First-principles data

Ta2CuAl [I4/mmm] was studied in PBEsol, where its elastic constant C13 equals 143.9 GPa, its elastic constant C33 equals 226.1 GPa, its elastic constant C44 equals 134.2 GPa, its Drude plasma energy (mean over directions) equals 5.389 eV, its Drude plasma energy (in the basal plane) equals 6.242 eV and its resistivity times mean free path, ρλ (mean over directions) equals 10.95 10⁻¹⁶ Ω m².
Within r2SCAN+D3(BJ)-ATM, orthorhombic AlGa2In2Sb5 [Imm2] is found to have a hole mass (harmonic mean over directions) of 0.082 m_e.
monoclinic La2Zr2O7 (lanthanum zirconate) [C2/m] was studied in PBEsol, where its volume equals 18 Å³/atom. Experimentally, La2Zr2O7 (Fd-3m) has a volume of 14.35 Å³/atom (diffraction).
Within r2SCAN+rVV10+SOC, monoclinic Sn3Se4TeS [Cm] is found to have a formation energy of -0.4 eV/atom.
trigonal ZrHf2S3Se3 [P3m1] (at 2 GPa) was studied in optPBE-vdW, where its theoretical band gap equals 0.2 eV.
tetragonal Mg2Na2SbP [P4/nmm] (2 + 2 superlattice) was studied in PET-OMat-S (machine-learned potential), where its formation energy equals -0.5 eV/atom.
tetragonal ZrTi4N4 [I4/m] was studied in HSE06, where its density of states within about 0.2 eV of the Fermi level equals 0.370 states/eV per atom.
orthorhombic Rh5Ge3 [Cmmm] was studied in r2SCAN, where its lowest optical phonon at the zone centre (negative if imaginary) equals -71.49 cm⁻¹.
Ni2MoWGe4Si4 [C222] was studied in r2SCAN, where its lowest optical phonon at the zone centre (negative if imaginary) equals -158.1 cm⁻¹.
Within HSE06, rhombohedral Mg2HgS2Se [R3m] is found to have a lowest optical phonon at the zone centre (negative if imaginary) of 39.42 cm⁻¹.
cubic Ag3SbO4 [P-43n] was studied in HSE06, where its highest zone-centre vibration of the computed cell equals 711.0 cm⁻¹.
KSrRhH6 [F-43m] (+3% biaxial strain in the (110) plane) was studied in PBEsol+DMFT, where its largest lasting moment of a d shell in the paramagnet equals 0.029 μB and its largest instantaneous moment of a d shell equals 1.054 μB.
Within PBEsol, monoclinic ZnCu2GeTe3S [Cm] (+1.2% uniaxial strain along [010]) is found to have an energy relative to the unstrained cell of 0.816 meV/atom and a uniaxial stress, positive in tension of 0.899 GPa.
tetragonal Cu2RuSc3 [P4/mmm] was studied in HSE06, where its theoretical band gap equals 0.0 eV.
Within PBEsol, rhombohedral SnGe4 [R3m] (+1.6% uniaxial strain along [0001]) is found to have a lowest optical phonon at the zone centre (negative if imaginary) of 36.80 cm⁻¹.
B2 PdMn [Pm-3m] (+1.8% shear strain between [110] and [001]) was studied in r2SCAN (remark: not the ground state), where its density of states within about 0.2 eV of the Fermi level equals 0.508 states/eV per atom, its spin polarisation near the Fermi level equals -46.01 %, its largest spin moment on one atom equals 4.232 μB, its energy relative to the unstrained cell equals 1.228 meV/atom and its shear stress equals 1.438 GPa. Experimentally, unstrained PdMn (CuAuI type, P4/mmm) has an ordered moment of 4.4 μB (for Mn, 298 K, neutron diffraction).